When Al3Cu3IrNi2Hf3 (Imm2) is calculated with r2SCAN meta-GGA, the volume is 14.5 Å³ per atom.
We ran BLYP on Cd4MgS2Se3 (R3m) and found that its volume is 29.3 Å³ per atom.
When ZnPt7 (Fm-3m) is calculated with optB86b-vdW, the volume is 15.1 Å³ per atom.
We ran r²SCAN-L on NaGaO2 (R-3m) and found that its volume is 12.4 Å³ per atom. Experimentally, NaGaO2 (Pna21) has a volume of 13.12 Å³/atom (diffraction).
When Pt (P63/mmc) is calculated with EAM (force field), the volume is 15.6 Å³ per atom. In experiments on Pt (Fm-3m), the volume is 15.08 Å³/atom (diffraction).
We ran SCAN+rVV10 on WPt2 (Immm) (-0.75% uniaxial strain along [100]) and found that its volume is 14.6 Å³ per atom.
We ran PET-OMat-S (machine-learned potential) on Ca10CuAg (I4/mmm) (-1.2% biaxial strain in the (110) plane) and found that its volume is 35.2 Å³ per atom.
When Al2Y6N (Fm-3m) is calculated with SevenNet-l3i5 (machine-learned potential), the volume is 24.3 Å³ per atom.